Formula	Space group	Case	Functional	Remark	Result	measured
HfTi2VO8	Cmmm	neutral O vacancy (next to 2 Ti and 1 V), 24-atom cell, from the pure elements	LDA	-	defect formation energy 4.83 eV	-
theta-Al2O3	-	(001)-oriented surface, slab thickness = 21.9 Å	PET-MAD-S 1.6 (machine-learned potential)	-	surface energy 1.72 J/m²	Al2O3 (phase not stated): mean surface energy = 0.905 J/m² (polycrystal)
monoclinic NbWSi4	C2/m	(100)-oriented surface, slab thickness = 8.0 Å	PBE	-	mean distance to the nearest neighbour 2.568 Å; distance between the film's outermost nuclei 6.433 Å; shortest distance between two atoms 2.547 Å	-
rhombohedral BiSbSeTe2	R3m	neutral antisite bismuth on the antimony sublattice, calculated in a cell of 35 atoms	PBE+D3(BJ)	-	mean outward shift of the defect site's first shell of neighbours 0.050 Å; largest shift of a host atom 0.076 Å	-
monoclinic ordered GaAs0.8Sb0.2	Cm	-	PBE	-	calculated band gap 0.33 eV	-
Janus SnSSe	-	freestanding sheet, 4 layers thick	PBEsol+D3	doubtful	ionization potential 6.32 eV	-
spinel ZnGa2O4	-	neutral oxygen-site vacancy, calculated in a cell of 28 atoms	HSEsol	-	calculated widest gap near the Fermi level 2.153 eV; calculated gap between filled and empty levels 2.153 eV	-
B1 CsCl	-	(001)-oriented surface, slab thickness = 13.8 Å	PBE+D3	-	ionization potential 5.41 eV	CsCl (Pm-3m): ionisation energy = 7.71 eV (photoelectric threshold)
trigonal PtSTe	P-3m1	bismuth on the tellurium site, sublattice concentration 1/8	rev-vdW-DF2	-	substitution energy 0.22 eV	-
orthorhombic YAlSc8N10	Cmmm	-	revPBE	-	calculated band gap 0.00 eV	-
Pb	Fm-3m	-	SCAN	-	volume 30.7 Å³ per atom	volume = 30.32 Å³/atom (diffraction)
hexagonal MnBi	P6_3/mmc	(10-10)-oriented surface, slab thickness = 11.2 Å	PBE	-	surface energy 0.66 J/m²	-
orthorhombic PtNiGe2	Pmn2_1	(100)-oriented surface, slab thickness = 7.2 Å	vdW-DF-cx	-	work function 4.81 eV	-
B20 PtAl	P2_13	(001)-oriented surface, slab thickness = 7.3 Å	r2SCAN	-	surface energy 1.53 J/m²	-
rock salt ScN	Fm-3m	-	PBE	-	volume 11.5 Å³ per atom	volume = 10.94 Å³/atom (diffraction)
monoclinic ordered Sc0.5In0.25Ga0.25N	P2_1/m	(010)-oriented surface, slab thickness = 6.3 Å	PET-MAD-S 1.6 (machine-learned potential)	-	surface energy 2.08 J/m²	-